First-principles data

With DFT-r2SCAN, we obtain for ReP2O7 (P21) a mass per unit volume of 4.49 g/cm^3, an energy relative to competing phases of -62 meV/atom and an energy of cohesion of 5.50 eV per atom.
With evGW0 from r2SCAN, we obtain for celestine (SrSO4) (Pnma) a minimum direct band gap (evGW0) of 10.08 eV.
Calculations on Li3TaS4 (Pmn21) with DFT-r2SCAN yield a mass per unit volume of 3.05 g/cm^3 and an energy of cohesion of 4.42 eV per atom.
With DFT-HSE06, we obtain for CuAuI4 (P2/c) an E_form of -0.2 eV per atom.
With r2SCAN+rVV10, we obtain for zinc-blende CoO (F-43m) a bulk elastic modulus of 151 GPa. Measurements on CoO (rock salt, Fm-3m) find a bulk modulus of 185.1 GPa (single crystal, from stiffness constants).
With DFT-PBE, we obtain for CuAu II a net magnetic moment μ of 0.0 μ_B/atom.
With DFT-r2SCAN, we obtain for TmIr (Pm-3m) a mean atomic volume of 19 A^3/atom. When it is measured, the volume is 18.85 Å³/atom (diffraction).
Calculations on BaZrF6 (R-3m) with DFT-r2SCAN yield a net magnetic moment μ of 0.0 μ_B/atom.